Nb3Al5 (Pmmm) by PET-OMAD-S (machine-learned potential) → E_f -0.33 eV atom⁻¹
tantalum tungsten oxide TaWO4 (No. 65) by DFT (PBE) → E_f -2.17 eV atom⁻¹
Janus SnSSe (No. 156), at 2 GPa by PBE+D3(BJ) → relative volume change -5.361 %
Ba2Sn2Se3Te3 (No. 187) by DFT (r2SCAN) → electronic density of states near the Fermi level (within about 0.2 eV) 0.369 states/eV per atom
InS (indium monosulfide), 2D sheet, on the lattice of InSe by DFT (PBEsol) → conduction band minimum below the vacuum level 5.23 eV
WGeSi (No. 63), -1.6% uniaxial strain along [100] by DFT-LDA → unit cell dimension a 4.514 Å, unit cell dimension b 7.990 Å, cell parameter along the c axis 4.591 Å, crystal density 11.41 g/cm^3, average nearest-neighbour interatomic distance 2.606 Å, smallest first-neighbour distance of tungsten 2.596 Å
NaBr (P63/mmc), started as wurtzite by DFT (PBE) → bulk modulus B 15 GPa; vs observed: NaBr (NaCl type, Fm-3m): bulk modulus = 20 GPa
platinum zinc arsenide Pt3Zn3As2 (No. 25) by PET-OMat-S (machine-learned potential) (remark: without LO-TO splitting) → highest Γ-point phonon frequency 200 1/cm
Zr2W2C3 (R3m), +1% biaxial strain in the (0001) plane by DFT (r2SCAN) → calculated band gap 0.00 eV
calcium manganese antimonide CaMn2Sb2 (No. 164), at 2 GPa by DFT (PBE) → unit cell dimension a 4.394 Å, cell parameter along the c axis 7.365 Å, crystal density 5.306 g/cm^3, average nearest-neighbour interatomic distance 2.731 Å, smallest first-neighbour distance of manganese 2.624 Å, distance from Mn to its farthest first-shell neighbor 3.025 Å; vs observed: CaMn2Sb2 (P-3m1) at ambient pressure: a = 4.536, c = 7.493 Å (single crystal, single-crystal XRD)
magnesium zinc tin oxide MgZnSn2O6 (No. 146), +3.6% biaxial strain in the (0001) plane, other dimensions held by DFT (PBEsol) → electron band mass 0.20 m₀
intermetallic NiTi (No. 11), -3% biaxial strain in the (010) plane by PET-MAD-S 1.6 (machine-learned potential) → lowest zone-center optical phonon frequency (negative if imaginary) 149.6 1/cm
alpha-silicon nitride, -1% biaxial strain in the (0001) plane by DFT (PBE) → direction-averaged hole mass mh (harmonic mean) 1.496 m₀
indium gallium phosphide InGa2P3 (No. 44), -1% biaxial strain in the (001) plane by PET-MAD-S 1.6 (machine-learned potential) → volume 21.7 A^3/atom
Ti2GaC MAX phase (No. 194) by PET-OMAD-S (machine-learned potential) → E_f -0.83 eV atom⁻¹
reidite (ZrSiO4) (I41/a), -2% biaxial strain in the (100) plane by DFT (PBEsol) → lowest zone-center optical phonon frequency (negative if imaginary) 203.1 1/cm, mean high-frequency relative permittivity 4.586, directionally averaged long-wavelength refractive index 2.141; vs observed: unstrained ZrSiO4 (phase not stated): electronic permittivity = 3.8 (refractive index squared); unstrained ZrSiO4 (zircon, I41/amd): refractive index = 1.923 (at 589.3 nm, 293 K)
ordered MoS1.5Se0.5 (No. 11), +1.2% biaxial strain in the (001) plane by PET-OMat-S+D3(BJ) (machine-learned potential) → strain energy per atom 3.861 meV per atom, mean biaxial stress (tension positive) 2.812 GPa
tantalum niobium nitride TaNb2N3 (No. 187), +1.5% biaxial strain in the (0001) plane by PET-OMat-S (machine-learned potential) → volume 11.3 A^3/atom
orthorhombic ZnSiN2 (Pna21), at 20 GPa by DFT (PBEsol) → electron band mass 0.38 m₀
CsCl-type LaCd (Pm-3m) by DFT (PBEsol) → volume 28.8 A^3/atom; vs observed: volume = 29.66 Å³/atom (diffraction)
Pb2AsTaO6 (No. 225), on the lattice of Pb2ScTaO6 by DFT (PBE) → calculated direct band gap 1.010 eV
GeSi3C4 (P3m1), +1.5% uniaxial strain along [0001] by PET-OMat-S+D3(BJ) (machine-learned potential) → volume 10.8 A^3/atom
rock-salt lithium chloride (No. 225) by PBE+D4 → volume 16.6 A^3/atom; vs observed: volume = 17.00 Å³/atom (diffraction)
titanium tantalum nitride TiTaN2 (No. 123) by DFT (r2SCAN) (remark: doubtful) → average band velocity magnitude at EF 8.298 10⁵ m/s
BiSbSe3 (No. 62) by DFT (PBEsol) → unit cell dimension a 11.64 Å, unit cell dimension b 4.044 Å, cell parameter along the c axis 11.43 Å, crystal density 7.003 g/cm^3, average nearest-neighbour interatomic distance 2.731 Å
H2NbBiO6 (No. 148) by MACE-MPA-0 (machine-learned potential) → volume 10.1 A^3/atom
niobium indium carbide Nb4InC3 (No. 194), -1.6% uniaxial strain along [0001] by DFT (PBEsol) → electronic density of states near the Fermi level (within about 0.4 eV) 0.276 states/eV per atom, strain energy per atom 3.519 meV per atom, longitudinal stress in uniaxial tension (+) or compression (−) -5.276 GPa
KLaTi2O6 (Fm-3m) by DFT (PBEsol) (remark: doubtful) → direction-averaged hole mass mh (harmonic mean) 1.209 m₀
ordered Sc0.6In0.4N (No. 166), +0.75% biaxial strain in the (0001) plane by DFT (PBE) → unit cell dimension a 3.288 Å, cell parameter along the c axis 39.19 Å, crystal density 5.899 g/cm^3, average nearest-neighbour interatomic distance 2.285 Å, smallest first-neighbour distance of scandium 2.264 Å, distance from Sc to its farthest first-shell neighbor 2.297 Å
intermetallic TaIrCoNi (No. 47) by DFT (PBE) → electronic density of states near the Fermi level (within about 0.2 eV) 0.639 states/eV per atom, average band velocity magnitude at EF 2.755 10⁵ m/s, spin polarization P close to the Fermi level -45.34 %, highest spin magnetic moment among all atomic sites 0.506 μB
InGaAsSb (No. 25), +3% biaxial strain in the (001) plane by DFT (PBEsol) → unit cell dimension a 4.415 Å, unit cell dimension b 4.456 Å, cell parameter along the c axis 5.930 Å, crystal density 5.426 g/cm^3, average nearest-neighbour interatomic distance 2.612 Å, smallest first-neighbour distance of arsenic 2.556 Å
CSi5 (No. 119) by PET-OMat-S (machine-learned potential) (remark: without LO-TO splitting) → highest Γ-point phonon frequency 593 1/cm